Simulation summary

Calculations on Heusler TiFe2Sn [Fm-3m] (-1% biaxial strain in the (001) plane) with GGA-PBEsol yield an atomic volume of 13.1 Å3/atom. In the lab, unstrained TiFe2Sn (Fm-3m) shows a volume of 14.01 Å³/atom (diffraction). Calculations on trigonal Mn2Tl3V3O14 [#157] with PBE+U yield an atomic volume of 16.5 Å3/atom. With GGA-PBE, we obtain for Li3VO4 [Pmn21] (+1.6% uniaxial strain along [010]) an atomic volume of 10.9 Å3/atom. Measurements on unstrained Li3VO4 (Pmn21) find a volume of 10.65 Å³/atom (diffraction). With SevenNet-l3i5 (machine-learned potential), we obtain for hexagonal Cu2Cd5 [#194] (uniaxial strain ∥ [0001]: -0.75%) an atomic volume of 19.0 Å3/atom. With PET-OMat-S (machine-learned potential), we obtain for tetragonal Pb2FeNbO6 [#123] (+1.5% (100) biaxial strain) an atomic volume of 13.6 Å3/atom. With GGA-PBEsol, we obtain for tetragonal MgLi5P [#123] an atomic volume of 18.2 Å3/atom. With MACE-MPA-0 (machine-learned potential), we obtain for rhombohedral Ce2SrPbO6 [#146] an atomic volume of 16.7 Å3/atom. With rigid-ion Morse (force field), we obtain for tetragonal MgZn3O4 [#115] (uniaxial strain ∥ [110]: +1.5%) an atomic volume of 11.8 Å3/atom. With PET-OMAD-S (machine-learned potential), we obtain for orthorhombic NbVN2 [#25] an atomic volume of 9.6 Å3/atom. Calculations on YNi2Si2 [I4/mmm] with GGA-PBEsol yield an atomic volume of 14.6 Å3/atom. Measurements on it find a volume of 14.97 Å³/atom (diffraction). With r²SCAN+D3(BJ), we obtain for tetragonal Bi2Pd [#139] an atomic volume of 24.5 Å3/atom. When it is measured, the volume is 24.46 Å³/atom (diffraction). Calculations on cubic perovskite CsCdF3 [Pm-3m] with WC yield an atomic volume of 17.8 Å3/atom. With PET-MAD-S 1.6 (machine-learned potential), we obtain for monoclinic HgZn4S3Se2 [#8] (+1% (0001) biaxial strain) an atomic volume of 22.3 Å3/atom. Calculations on CaGa5 [F-43m] (at 2 GPa) with WC yield an atomic volume of 19.1 Å3/atom. Calculations on orthorhombic CdZnO2 [#26] (ordered P1 structure with 67% unlike-atom pairs) with MACE-MPA-0 (machine-learned potential) yield an atomic volume of 14.5 Å3/atom. Calculations on orthorhombic HgZn3Te4 [#38] (uniaxial strain ∥ [010]: -1%) with PET-MAD-S 1.6 (machine-learned potential) yield an atomic volume of 30.1 Å3/atom.